Computed values

[r2SCAN] Mg2ZnS3 (Cmc21): theoretical density = 2.69 g/cm3, energy above the lowest-energy combination of other phases = 24 meV atom⁻¹, atomization energy per atom = 3.71 eV atom⁻¹
[HSE06] MgInAlS4 (I-4): calculated bandgap energy = 3.6 eV
[rev-vdW-DF2] Mg₂In₂S₅ (#164): E_f = -1.0 eV atom⁻¹
[r2SCAN+rVV10] NaAuO₂ (#63): bulk elastic modulus = 56 GPa
[HSE06] SrCu₂GeS₄ (#154): calculated lowest direct bandgap = 2.45 eV, calculated energy gap including spin-orbit interaction = 2.38 eV; vs lab value: SrCu2GeS4 (trigonal): band gap 2.8 eV
[r2SCAN+U] PtCrSbO₆ (#4): atomic volume = 11 Å3/atom
[r2SCAN+rVV10] Mg4Te3S (P-4m2): largest principal value of the r2SCAN BTE lattice thermal conductivity tensor at room temperature = 8.75 W m-1 K-1
[r2SCAN+rVV10] kesterite Cu₂ZnSiS₄ (#82): atomic volume = 18 Å3/atom; vs lab value: Cu2ZnSiS4 (Pmn21): volume 18.26 Å³/atom (296 K, diffraction)
[phonons alone in r2SCAN, at 300 K] ScRuGe (#189): conduction-electron mean free path at room temperature calculated with r2SCAN plus any correction for spin-orbit interaction = 3.8 nm, ρph(300 K) = 81.32 μΩ cm
[fully quasi-harmonic phonons in HSE06 (with r2SCAN's k-mesh correction)] calcium ferrite-type SrIn₂O₄: HSE06 fully quasi-harmonic mean linear CTE at room temperature = 10.0 ppm/K
[r2SCAN] FeGa2Al6 (P-1) (remark: the magnetic order is undecided): magnetization M = 0.0 μB per atom
[r2SCAN] Ca₂ZrO₄ (#55): bulk elastic modulus = 134 GPa
[r2SCANh] TiSn₂O₆ (#136): high-frequency dielectric constant = 4.58, frequency of the lowest Γ-point optical mode = 114 cm-1, frequency of the highest optical mode at the Γ point (LO–TO splitting included) = 793 cm-1
[PBEsol] Zr2Zn (I4/mmm): atomic volume = 20 Å3/atom
[HSE06] BaHfSi₃O₉ (#188), temperature: 300: phonon thermal conductivity along c at room temperature from Boltzmann transport calculations with the HSE06 hybrid functional = 3.52 W m-1 K-1
[r2SCAN] BaBe13 (Fm-3c): magnetization M = 0.0 μB per atom
[r2SCAN] CdAlSbTe (#160): bulk elastic modulus = 47 GPa
[r2SCAN] LuSb3O6 (R-3): bulk elastic modulus = 51 GPa
[Eliashberg theory (on r2SCAN's linear response, with PBEsol's spin-orbit correction)] Ca₂Pd₃Sb₄ (#139): linear specific heat coefficient γel (r2SCAN, incl. any SOC correction) = 15.96 mJ/(mol K²), Tc (anisotropic Eliashberg, r2SCAN, any SOC correction included) = 2.6 K, λep = 0.70, isotropic Eliashberg Tc = 2.2 K, spread of the SC gap Δ(k) over the FS (r2SCAN, incl. any SOC correction) = 84 %, London magnetic penetration depth of the defect-free crystal (r2SCAN plus any SOC correction) = 71 nm
[r2SCAN+rVV10] Pb₃CdSe₄ (#166): theoretical density = 8.00 g/cm3, energy above the lowest-energy combination of other phases = 24 meV atom⁻¹, atomization energy per atom = 3.34 eV atom⁻¹
[r2SCAN] Tl₂MnSnSe₄ (#121): site magnetic moment (max.) = 4.33 μB, magnetization = 0.00 T, magnetic energy difference ΔE = E_other − EFM (lowest-energy other order) = -13 meV per magnetic atom
[r2SCAN+D4] Y₂GeBr₂ (#166): theoretical density = 4.68 g/cm3, energy above the lowest-energy combination of other phases = -79 meV atom⁻¹
[r2SCAN] PrRhGe3 (I4mm), (112) surface: surface energy γ = 1.0 J/m2
[r2SCAN] AgCd₂AlS₄ (#121), (001)-oriented surface: surface energy γ = 0.6 J/m2
[r2SCAN] Cu₈Ga (#139), (301)-oriented surface: surface energy γ = 1.4 J/m2
[r2SCANh] Cu₂HgSiTe₂Se₂ (#42): atomic volume = 25 Å3/atom
[r2SCAN] Y6N5 (C2/m): shear modulus of elasticity = 102 GPa, Young's modulus E = 247 GPa
[HSE06] 9R perovskite BaSiO₃: calculated bandgap energy = 5.3 eV
[HSE06] Sr₅Mo₂N₇ (#2): calculated bandgap energy = 2.1 eV
[r2SCAN] half-Heusler ZrNiSn (#216): theoretical density = 7.81 g/cm3, energy above the lowest-energy combination of other phases = -204 meV atom⁻¹, atomization energy per atom = 5.29 eV atom⁻¹; vs lab value: density 7.81 g/cm³ (MgAgAs type, X-ray density, X-ray powder diffraction)
[r2SCAN] LaMn₆Ge₆ (#65): atomic volume = 17 Å3/atom
[r2SCAN] Ti₅SiSb₂ (#140): E_f = -0.7 eV atom⁻¹